Simulation summary

According to HSE06@PBE, a sheet of MoS2 has a theoretical smallest direct gap of 2.386 eV.
At the PBEsol level, Fe5Co2Pd2Ni in Amm2, orthorhombic shows a net magnetic moment of 1.85 μB/atom.
At the HSE06@PBE level, WSeS (tungsten sulfoselenide) in P-6m2, hexagonal (-2.4% biaxial strain in the (0001) plane) shows a theoretical smallest direct gap of 2.292 eV. Measurements on WSeS (alloy, P63/mmc) find an optical gap of 1.77 eV (1 layer, micro-photoluminescence peak).
According to vdW-DF-cx, Pd2GeSi in P21 (remark: doubtful: it includes the strain energy of another functional's geometry) has a formation energy of -0.37 eV/atom.